r2SCAN+rVV10 with HSE06 band edges predicts that Se vacancy in Cd4TeSe2S (I-42m) (in the growth that favours it most) (remark: further charges may be stable) has a defect formation energy E^f for a mid-gap Fermi level of 1.29 eV.
r2SCAN meta-GGA gives a neutral Y vacancy in Y3Ni13B2 (P6/mmm) (site 1a at 0 0 0, Y-rich) an energy of formation of 3.8 eV.
r2SCAN with HSE06 band edges gives Li on Zn's site in RbZn2(HPO4)(PO4) (P-1) (site 2i at 0.31 0.39 0.89, in the growth that favours it most) (remark: further charges may be stable) a defect formation energy ΔH_D,q (q = 0, E_F = E_V) of 1.25 eV and a defect formation energy ΔH_D,q (q = -1, E_F = E_V) of 3.26 eV.
HSE06 hybrid DFT gives the (01-12) SnCaO3 surface (R-3) (outermost layer O, subsurface O and Ca, from the bulk band edges) an ionization potential (IP) of 6.9 eV. As measured, SnCaO3 (Pnma) has an ionisation energy of 8.305 eV (film, 12 nm, in situ UPS).
r2SCAN meta-GGA predicts that Ru2Ba5O10 (P63/mmc) has a minimum Ru–O interatomic distance of 1.89 Å and a minimum Ba–O interatomic distance of 2.42 Å.
r2SCAN with HSE06 band edges predicts that a N monovacancy in ordered In0.25Al0.75N (Cm) (site at 0.42 0 0.73, multiplicity 2, Wyckoff letter a) (remark: further charges may be stable) has a number of unpaired spins in charge state +2 of 1 and a number of unpaired spins in charge state +1 of 0.00.
r2SCAN meta-GGA predicts that the (101) surface of CuS2 (Pnnm) (ending in S over Cu) has a workfunction of 5.3 eV.
r2SCAN meta-GGA gives the (111) Pd2Sr2Ge surface (Fdd2) (outermost layer SrPd, subsurface Sr and, on the other side, outermost layer Sr, subsurface Ge) a mean surface energy γ of 0.77 J/m² and a mean direction-averaged surface stress (tensile positive) of 1.2 N/m.
r2SCAN+rVV10 with HSE06 band edges predicts that Au vacancy in Ca2AuSb (Fm-3m) has a (+/0) charge transition level above the VBM of 0.36 eV and a (+/0) charge transition level below the CBM of 0.00 eV.
r2SCAN+rVV10 with HSE06 band edges gives a Te-on-Hg antisite in ordered Hg0.25Cd0.75Te (I-42m) (remark: further charges may be stable) a (2+/+) charge transition level above the VBM of 0.09 eV, a (2+/+) charge transition level below the CBM of 1.05 eV, a (+/0) charge transition level above the VBM of 0.38 eV, a (+/0) charge transition level below the CBM of 0.77 eV, a (0/2-) charge transition level above the VBM of 1.13 eV and a (0/2-) charge transition level below the CBM of 0.01 eV.
r2SCAN meta-GGA predicts that the (0001) surface of VGe2 (P6222) (ending in VGe2 over VGe2) has a surface energy per unit area of 1.4 J/m².
HSE06 hybrid DFT gives Hf-site Zr complexed with Hf-site Al in monoclinic HfO2 a net magnetic moment of the defect with charge 0 of 1 μB and a net magnetic moment of the defect with charge -1 of 0 μB.
r2SCAN with HSE06 band edges gives O-site N in ordered Hf0.5Zr0.5O2 (P21) (site at 0.43 0.14 0.37, multiplicity 2, Wyckoff letter a) (remark: further charges may be stable) a luminescence band width at 300 K for capture of an electron by the defect with charge 0 of 0.64 eV.
r2SCAN meta-GGA predicts that the (111) surface of perovskite-type YRh3B (Pm-3m) (ending in half a plane of B over YRh3) has a mean tensile surface stress (τ_11 + τ_22)/2 of 1.9 N/m.
HSE06 hybrid DFT gives N-site C in ordered Ga0.25Al0.75N (Pmn21) (site at 0 0.17 0.39, multiplicity 2, Wyckoff letter a) a (+/0) charge transition level above the VBM of 0.58 eV, a (+/0) charge transition level below the CBM of 4.38 eV, a (0/-) charge transition level above the VBM of 1.50 eV and a (0/-) charge transition level below the CBM of 3.47 eV.
r2SCAN meta-GGA gives the (001) Ga2Sc surface (Imma) (outermost layer Sc, subsurface 2 Ga) a workfunction of 3.3 eV.